DFT results

| crystal | symmetry | case | measured | method | remark | result |
|---|---|---|---|---|---|---|
| AuSbP2O7 | C2 | - | - | MACE-MPA-0 (machine-learned potential) | without LO-TO splitting | maximum zone-center phonon frequency (no LO-TO splitting) 1067 cm-1 |
| InSbTe3 | Cc | - | - | DFT-PBE | - | enthalpy of formation -0.13 eV/atom |
| In2AlN3 | Cmc2_1 | - | - | HSE06@PBE | - | calculated band gap 1.45 eV |
| In4Ga3As7 | R3m | ordered R3m structure with 29% unlike-atom pairs | - | PET-OMAD-S+D3(BJ) (machine-learned potential) | - | arithmetic mean of the Voigt and Reuss shear moduli 28.32 GPa; Hill-averaged Young's modulus 73.72 GPa; C11 104.4 GPa; C12 41.32 GPa; C13 36.40 GPa; C33 120.2 GPa |
| ordered AlP0.25Sb0.75 | Pmm2 | +2% (001) biaxial strain | - | DFT-PBEsol | - | E_strain 5.590 meV/atom; average in-plane stress (tensile positive) 1.654 GPa |
| MoW3Se8 | - | sheet, +1% biaxial strain in its plane | - | LAK | - | ionization potential 5.38 eV |
| trigonal Se | P3221 | - | hole mass 1.4 m_e (trigonal, density-of-states) | DFT-PBE | - | directionally averaged hole effective mass (harmonic mean) 0.467 m₀ |
| MnHI | P6_3/mmc | - | - | SevenNet-0 (machine-learned potential) | - | lowest optical phonon frequency at Γ (imaginary shown as negative) 35.71 cm-1 |
| ZnSnO3 | R32 | pressurized to 15 GPa | - | DFT-PBEsol | - | change in cell volume -7.213 % |
| ordered CdS0.5Se0.5 | P3m1 | - | - | HSE06+D3(BJ) | - | calculated lowest direct band-gap energy E_dir 1.736 eV |
| TeSe3 | P4/mmm | +0.8% [001] uniaxial strain | - | r2SCAN+D3(BJ) | - | cell volume per atom 24.5 Å³ per atom |
| orthorhombic PVO4 | Cmcm | -0.75% (001) biaxial strain | unstrained PVO4 (Cmcm): volume 10.65 Å³/atom (diffraction) | PET-OMat-S (machine-learned potential) | - | cell volume per atom 11.2 Å³ per atom |
| Ba2ZrSnO6 | P4/mmm | - | - | rSCAN | - | directionally averaged hole effective mass (harmonic mean) 1.405 m₀ |
| CuCl2 | P4/mmm | - | - | DFT (r2SCAN) | - | calculated band gap 0.00 eV |
| Co2NI | P3m1 | - | - | DFT (r2SCAN) | - | magnetization M 1.24 μB per atom |
| ScInGa2O6 | P3m1 | - | - | GW (G0W0@PBE) | - | calculated band gap 3.35 eV |
| K2Au2GeSe4 | Fddd | on the lattice of K2Ag2GeSe4 | - | HSEsol | - | calculated lowest direct band-gap energy E_dir 1.641 eV |
| Mn3Al | I4/mmm | +1% biaxial strain in the (001) plane | - | DFT-PBEsol | - | length of lattice vector a 3.789 Å; length of lattice vector c 6.685 Å; mass density 6.636 g/cc; average distance from each atom to its closest neighbor 2.526 Å; smallest first-neighbour distance of aluminum 2.526 Å; d_max from Al to its first coordination shell 2.680 Å |
| Pb2SnTiO6 | P4/mmm | - | - | optB88-vdW | - | calculated lowest direct band-gap energy E_dir 2.247 eV |
| KHF2 | I4/mcm | - | - | DFT (LDA) | - | static dielectric constant 5.2 |
| 4H-SiC | P63mc | +0.5% biaxial strain in the (0001) plane | unstrained SiC (4H, P63mc): electron mass 0.36 m_e (conductivity) | DFT-PBE | - | CBM effective mass 0.36 m₀ |
| Ga3SbAs2 | P3m1 | - | - | PBEsol+D3(BJ) | doubtful | arithmetic mean of the Voigt and Reuss shear moduli 33.35 GPa; Hill-averaged Young's modulus 85.47 GPa; C11 111.7 GPa; C12 49.19 GPa; C13 33.17 GPa; C33 132.1 GPa |
| L12 NbRu3 | - | pressurized to 7.5 GPa | - | DFT (r2SCAN) | - | density of states within about 0.2 eV of the Fermi energy 1.033 states/eV per atom; Fermi velocity averaged over the Fermi surface 5.230 10⁵ m/s; arithmetic mean of the Voigt and Reuss shear moduli 145.0 GPa; Hill-averaged Young's modulus 378.4 GPa; C11 448.4 GPa; C12 260.6 GPa |
| AuPSn2O6 | Pmm2 | - | - | PBE+D3(BJ) | - | calculated band gap 0.25 eV |
| SnWO5 | Cm | +0.75% (001) biaxial strain | - | DFT (r2SCAN) | doubtful | directionally averaged hole effective mass (harmonic mean) 5.600 m₀ |
| AgCuPdSn | Pm | +2.4% (100) biaxial strain | - | DFT (r2SCAN) | - | d_max from Cu to its first coordination shell 3.128 Å; out-of-plane strain ε_⊥ for the (100) orientation -3.073 % |
| ordered Hf0.5Ti0.5Si2 | Amm2 | - | - | DFT-PBE | - | enthalpy of formation -0.56 eV/atom |
| MoFeNi2 | Pmmm | - | - | DFT-PBEsol | - | mass density 9.541 g/cc; average distance from each atom to its closest neighbor 2.465 Å; length of lattice vector a 2.542 Å; b lattice parameter 3.675 Å; length of lattice vector c 5.016 Å; ⟨d⟩ from the Ni site to its 12 NNs 2.550 Å |
| InBNP | P3m1 | - | - | PBE+D3(BJ) | - | enthalpy of formation 0.22 eV/atom |
| CdSn3O4 | P4mm | pressurized to 1 GPa | - | rev-vdW-DF2 | - | length of lattice vector a 3.906 Å; length of lattice vector c 9.116 Å; mass density 6.358 g/cc; average distance from each atom to its closest neighbor 2.225 Å; ⟨d⟩ from the Cd site to its 4 NNs 2.205 Å |
| KLaSiS4 | P2_1/m | -1.2% (001) biaxial strain | - | vdW-DF-C09 | - | E_strain 1.590 meV/atom; average in-plane stress (tensile positive) -0.894 GPa |
| ThO2 | Pnma | - | ThO2 (Fm-3m): formation enthalpy -1228 kJ/mol (298 K) | DFT (LDA) | - | enthalpy of formation -4.21 eV/atom |